Simulation summary

Within spline MEAM (force field), wolfram (W) (#223) ((001) in-plane biaxial strain of +0.75%) (remark: without LO-TO splitting) is found to have an ω_max(Γ) of 244 1/cm.
YCu3P (I4mm) was studied in GGA-PBEsol, where its basal-plane ρλ equals 14.54 10⁻¹⁶ Ω m², its ρλ product along [001] equals 9.756 10⁻¹⁶ Ω m², its ν_VRH equals 0.329, its longitudinal acoustic velocity (polycrystalline average) equals 5.317 km/s, its transverse sound velocity v_t of the polycrystalline aggregate equals 2.687 km/s and its Debye temperature (elastic) equals 364.9 K.
Within HSE06, ZrNbAl4 (#216) ((001) in-plane biaxial strain of -0.5%) (remark: without LO-TO splitting) is found to have an ω_max(Γ) of 523 1/cm.
Within SevenNet-0 (machine-learned potential), Ba3As2P4N8O6 (#2) is found to have a transverse sound velocity v_t of the polycrystalline aggregate of 2.925 km/s and a Debye temperature (elastic) of 399.4 K.
Within GGA-PBEsol, barium diazenide (BaN2) (#15) (in the unit cell of RaN2) is found to have a lowest zone-centre optic mode frequency (negative when imaginary) of 71.81 1/cm.
Sr2TiSnO6 (I4/m) was studied in r2SCAN+rVV10, where its cell volume per atom equals 12.5 A^3/atom.
rhombohedral boron nitride (at 3 gigapascals) was studied in mTASK, where its theoretical energy band gap equals 5.88 eV. In experiments on BN (3-layer polytype, R3m) at ambient pressure, the optical gap is 5.95 eV (8 K, micro-photoluminescence).
Ga2BP3 (#36) (ε_[010] = -1.5%, uniaxial) was studied in PET-OMAD-S (machine-learned potential), where its cell volume per atom equals 16.6 A^3/atom.
Sr2MgZn (#99) was studied in GGA-PBEsol, where its direction-averaged ρλ equals 20.28 10⁻¹⁶ Ω m², its basal-plane ρλ equals 21.02 10⁻¹⁶ Ω m², its ρλ product along [001] equals 18.94 10⁻¹⁶ Ω m², its ν_VRH equals 0.288, its longitudinal acoustic velocity (polycrystalline average) equals 3.266 km/s and its transverse sound velocity v_t of the polycrystalline aggregate equals 1.783 km/s.
WCo2Ni (P4/mmm) (on the lattice of TiCo2Ni) was studied in r²SCAN, where its average nearest-neighbour interatomic distance equals 2.504 Å and its average of the 12 shortest interatomic distances from the W site equals 2.539 Å.
Within GGA-PBEsol, LiFeF6 (P312) is found to have an elastic constant C44 of 11.08 GPa, a ν_VRH of 0.276, a longitudinal acoustic velocity (polycrystalline average) of 3.815 km/s, a transverse sound velocity v_t of the polycrystalline aggregate of 2.123 km/s and a Debye temperature (elastic) of 314.3 K.
In3AlN3P (#156) was studied in HSE06 (remark: without LO-TO splitting), where its ω_max(Γ) equals 717 1/cm.